First-principles data

BeAg2SnTe4 (I-42m), +1.5% shear strain between [100] and [001] | r2SCAN meta-GGA | lowest zone-center optical phonon frequency (negative if imaginary): 37.94 cm^-1
ordered Zr0.5Ti2.5O (Imm2) | r2SCAN meta-GGA (remark: doubtful: the cell and its end members may not have kept one structure) | E_mix (ref. Zr3O and Ti3O, both R-3c): -3.344 meV/atom
2H-SnS2 (P-3m1) | HSE06+D3 | calculated smallest valence-to-conduction band gap at the same k-point: 2.831 eV; vs measured: smallest direct gap 2.88 eV (optical measurement)
Ag2O3 (Fdd2), +1.5% uniaxial strain along [001] | r2SCAN meta-GGA (remark: without LO-TO splitting) | highest optical phonon frequency at Γ: 578 cm^-1
Sb2GaN2As (P3m1) | HSEsol | bulk elastic modulus: 89 GPa
ordered MgS0.4Se0.6 (Imm2) | SOGGA | mh* (harmonic average over directions): 0.883 m0
Pd6CuAu2Zn3 (Cmmm) | PET-OMat-S (machine-learned potential) (remark: without LO-TO splitting) | highest optical phonon frequency at Γ: 210 cm^-1
ordered Si0.5Ge0.25Sn0.25 (P3m1) | HSE06 hybrid DFT | calculated smallest valence-to-conduction band gap at the same k-point: 0.397 eV
SbN9 (R-3), P = 6 GPa | rVV10 | calculated Eg: 2.1 eV
SrZn4Pd (P-6m2) | r2SCAN meta-GGA | density of states N(E) averaged over approximately EF ± 0.4 eV: 0.469 states/eV per atom | ω_max(Γ) of the simulation cell: 203.3 cm^-1 | E_mix (ref. SrZn5 and SrPd5, both P6/mmm): -114.0 meV/atom
HfZn3 (Pm-3m) | DFT-LDA | bulk elastic modulus: 127 GPa
ordered Sn0.3Ge0.7 (R3m) | DFT-LDA | density of states N(E) averaged over approximately EF ± 0.2 eV: 0.086 states/eV per atom
MgCd3SeTe2S (Pm) | HISS | average volume per atom: 30 Å³/atom
Al2PSb (Pmc21), +1.2% uniaxial strain along [001] | HISS | calculated Eg: 1.8 eV
Mg2CdPt3Zn2 (Immm) | r²SCAN+rVV10 | density of states N(E) averaged over approximately EF ± 0.2 eV: 0.251 states/eV per atom
Zr2Fe2Al (Immm) | EAM (force field) | Hill shear modulus: 36.42 GPa | Young's modulus (Voigt–Reuss–Hill average): 100.3 GPa | Poisson's ratio (Hill): 0.378 | polycrystalline P-wave velocity: 5.371 km s⁻¹ | speed of sound (shear waves, polycrystal): 2.382 km s⁻¹ | ΘD (elastic): 313.6 K